formula, symmetry, case, theory, remark, result, measured
cubic Ga2Ta3N(110), P4132, -, r2SCAN meta-GGA, -, specific surface energy 1.88 J/m2, -
rhombohedral Bi2Mg2Ba, R-3m, -, HSE06+D3, -, formation energy from the elements -0.52 eV per atom, -
orthorhombic Ta3AgSe6, Cmc21, -, r2SCAN meta-GGA, -, crystal density 7.91 g/cc; energy relative to competing phases 36 meV atom⁻¹; energy of cohesion 5.00 eV per atom; N(E_F) 0.51 per eV per atom, -
cubic PdZn6O8(210), Fm-3m, -, r2SCAN meta-GGA, may be polar, specific surface energy 1.37 J/m2, -
tetragonal Ni4OF6, P4/mbm, -, r2SCAN+U, -, magnetic moment per atom 0.00 μB/atom, -
In2Ti2O7, C2/m, -, r2SCAN meta-GGA, -, modulus of rigidity 46 GPa; tensile modulus 124 GPa, -
tetragonal TiLi2N2, I41/acd, -, HSE06 hybrid DFT, -, calculated band-gap energy 3.39 eV, -
cubic VLi3O4, P-43m, -, r2SCAN+U, -, atomic volume 10.4 Å^3/atom, VLi3O4 (Pmn21): volume 10.65 Å³/atom (diffraction)
cubic GaRhSc2, Fm-3m, -, r2SCAN meta-GGA, -, modulus of rigidity 43 GPa; tensile modulus 114 GPa, -
Ti4NbN5, R-3m, interstitial H, r2SCAN meta-GGA, in a cell of 60 atoms, binding energy for single-H insertion -1.26 eV; relaxation volume of one H interstitial 2.8 Å^3, -
trigonal CaI2, P-3m1, I-site vacancy (V_I), the study of a defect in DD-RSH-CAM (with r2SCAN+rVV10's lattice and size correction), -, E_A − E_VBM of the defect (DD-RSH-CAM) 5.01 eV; DD-RSH-CAM depth of the defect's deepest level from the nearer band edge 1.95 eV; anion-vacancy donor transition level below E_C calculated with DD-RSH-CAM 1.95 eV, -
rhombohedral GaNaSiO4, R3, -, HSE06 hybrid DFT, -, calculated minimum direct band gap 5.94 eV; calculated fundamental gap including spin–orbit effects 5.92 eV, -
tetragonal CuLiK2Te2, P-4m2, -, HSE06+D3, -, atomic volume 26.0 Å^3/atom, -
monoclinic In2BiO3F3, P2/c, -, r2SCAN meta-GGA, -, calculated minimum direct band gap 2.64 eV, -
orthorhombic BeIr2SrB, Fdd2, -, r2SCAN meta-GGA, -, atomic volume 16.1 Å^3/atom, -
Pr8RhV4O20(AsO4)3, I-42m, -, HSE06 hybrid DFT, 4f levels left out, calculated fundamental gap including spin–orbit effects 2.35 eV, -
trigonal Ge9Se2, P-3m1, -, r2SCAN+rVV10, -, mean specific surface energy of the Wulff polyhedron 0.41 J/m2; largest {hkl} Wulff area fraction 69 %; particle flatness (Wulff model) 4.19; elongation of the equilibrium morphology 1; sphericity of the equilibrium crystal shape 0.66; ΔE_f (5 nm particle) 0.073 eV per atom, -
monoclinic HfThPb2S6, P21/c, -, r2SCANh, -, atomic volume 25.3 Å^3/atom, -
monoclinic ThLuSi2(22-1), C2/c, -, r2SCAN meta-GGA, -, specific surface energy 1.11 J/m2, -
tetragonal PbCu3, P4/nmm, -, r2SCAN meta-GGA, -, atomic volume 16.7 Å^3/atom, -
orthorhombic NiMg7Bi2O11, Aem2, -, r2SCAN+U, -, magnetic moment per atom 0.00 μB/atom, -
ZnSnN2, P-4m2, -, HSE06 hybrid DFT, -, calculated band-gap energy 1.17 eV, -
monoclinic Ta2Si3As(001), P21/m, -, r2SCAN meta-GGA, -, r2SCAN-calculated hydrogen adsorption energy ΔE_H -0.52 eV; r2SCAN-calculated sulfur adsorption energy ΔE_S -1.61 eV; E_ads(H) − E_ads(S) (r2SCAN) 1.09 eV, -
monoclinic WNbY5O12, C2, -, r2SCAN meta-GGA, -, formation energy from the elements -3.49 eV per atom, -
monoclinic Hg3SeS2, Cc, -, HSE06 hybrid DFT, -, calculated minimum direct band gap 0.17 eV; calculated fundamental gap including spin–orbit effects 0.14 eV, -
triclinic In3AgSe5, P1, -, r2SCAN+rVV10, -, calculated minimum direct band gap 0.88 eV, -
tetragonal CsSi, I41/a, -, r2SCAN+rVV10, -, atomic volume 42.2 Å^3/atom, "CsSi (P-43n): volume 38.53 Å³/atom (293 K, diffraction)"
monoclinic Sn5Ni6, C2/c, -, r2SCAN meta-GGA, -, formation energy from the elements -0.23 eV per atom, -
tetragonal Mo3Ta4C8, I4/mmm, -, r2SCAN meta-GGA, -, magnetic moment per atom 0.00 μB/atom, -
monoclinic ZnSCl2, C2, -, PBE0, -, magnetic moment per atom 0.00 μB/atom, -
monoclinic Cr5Al4Se12, P2/m, -, r2SCAN+rVV10, -, formation energy from the elements -0.86 eV per atom, -
monoclinic Sb4As2Se3, C2/m, -, r2SCAN+rVV10, -, magnetic moment per atom 0.00 μB/atom, -